r2SCAN predicts that AgTlTe in P6̄m2, no. 187 has a ΔHf of -0.24 eV atom⁻¹. In experiments on AgTlTe (Pnma), the formation enthalpy is -64 kJ/mol (at 298 K, by electromotive force measurements). WC gives KHg₂InSe₄ in I222, no. 23 (sheared by +4.5% between the [100] and [010] axes) an energy relative to the unstrained structure of 2.624 meV/atom and a shearing stress (τ) of 0.621 GPa. r²SCAN+D3(BJ)-ATM gives Ta2Mo3N5 in P-6m2 a DOS near EF (about ±0.2 eV) of 0.419 states/eV per atom. LDA gives In₃AlP₂As₂ in R3m, no. 160 (lattice fixed to that of Ga₃AlP₂As₂) a calculated Eg (direct) of 1.216 eV. r²SCAN+SOC gives CaIn2PbBr6 in R3 (+1.5% uniaxial strain along [0001]) an energy relative to the unstrained structure of 0.242 meV/atom and a σ_uniaxial (tensile > 0) of 0.142 GPa. r2SCAN gives Mn₂FeGe in F4̄3m, no. 216 (remark: doubtful) an isotropic shear modulus μ (Hill approximation) of 30.09 GPa, a Hill Young's modulus EH of 84.17 GPa, a second-order elastic constant C11 of 139.1 GPa, a second-order elastic constant C12 of 138.1 GPa, a second-order elastic constant C44 of 97.88 GPa and a Hill-averaged Poisson ratio of 0.399. PBEsol gives Ni₂CuAl in Pmmm, no. 47 a structural energy difference relative to the P4/mmm form of 48.64 meV/atom, a Hill-averaged Poisson ratio of 0.322, an aggregate compressional wave velocity VP of 6.106 km/s, a transverse sound velocity vt of the polycrystalline aggregate of 3.130 km/s and a Debye temperature from elastic constants of 466.4 K. r2SCAN predicts that Ba₂ZrTiN₄ in P4mm, no. 99 (remark: doubtful) has a static relative permittivity of 30.2. HSE06 predicts that Zr₃IrCu₂Zn₃ in P6̄2m, no. 189 has a V/N of 16.4 Å3/atom. PBEsol gives MgHgZn₂Te₃Se in Cm, no. 8 an aggregate compressional wave velocity VP of 3.469 km/s, a transverse sound velocity vt of the polycrystalline aggregate of 1.746 km/s and a Debye temperature from elastic constants of 189.3 K. PBEsol predicts that inverse Heusler Ti₂CoGe has a lowest ω_opt(Γ) (< 0 if imaginary) of 179.0 1/cm. r2SCAN gives ScHf₄Ti in Amm2, no. 38 (+1.2% equibiaxial strain in (100)) a distance from hafnium to the furthest atom in its first coordination sphere of 3.282 angstrom and an out-of-plane strain ε⊥ for the (100) orientation of -0.798 %. mTASK gives HfPt₂Se₄Te₂ in P3̄m1, no. 164 (remark: doubtful) a DOS near EF (about ±0.2 eV) of 0.172 states/eV per atom. MACE-MPA-0 (machine-learned potential) predicts that η-AuSn₄ in Ccce, no. 68 (-0.8% equibiaxial strain in (001)) has a V/N of 26.0 Å3/atom. Experiment gives unstrained AuSn4 (Aea2) a volume of 24.84 Å³/atom (diffraction). HSE03 gives Au₂In₂SnSb in R3m, no. 160 a V/N of 25.0 Å3/atom. PBEsol predicts that LaLuCu₂O₂Se₂ in P4mm, no. 99 (-2% equibiaxial strain in (100)) has a lowest ω_opt(Γ) (< 0 if imaginary) of 58.86 1/cm. M06-SX predicts that Na₂ThAs₂ in P3̄m1, no. 164 has a calculated band gap of 1.86 eV. r2SCAN gives Y₃NiAg₂ in P4/mmm, no. 123 (remark: without LO-TO splitting) a maximum zone-center phonon frequency (no LO-TO splitting) of 171 1/cm. HSE06 predicts that Ge₂Sn₂S₃Se in R3m, no. 160 (remark: doubtful: it relaxed to a cell whose proportions differ from the given one's by over 8%) has a V/N of 24.0 Å3/atom. rVV10 gives GeBiSe₃ in P3̄1m, no. 162 an isotropic shear modulus μ (Hill approximation) of 13.70 GPa, a Hill Young's modulus EH of 35.56 GPa, a second-order elastic constant C11 of 69.16 GPa, a second-order elastic constant C12 of 25.88 GPa, a second-order elastic constant C13 of 15.06 GPa and a second-order elastic constant C33 of 33.93 GPa. HSE06 predicts that Cs2H2FCl3 in Fmm2 (-1.2% uniaxial strain along [100]) has a calculated band gap of 6.19 eV. SevenNet-l3i5 (machine-learned potential) predicts that Cu₂MgSiO₄ in C2/m, no. 12 has a K0 of 143 GPa. PET-OMat-S (machine-learned potential) predicts that K₂HgSe₂ in I4/mmm, no. 139 has a V/N of 39.7 Å3/atom. PET-OMAD-S (machine-learned potential) gives Au₃Cu in I4/mmm, no. 139 (-2.4% equibiaxial strain in (100)) a lowest ω_opt(Γ) (< 0 if imaginary) of 86.62 1/cm.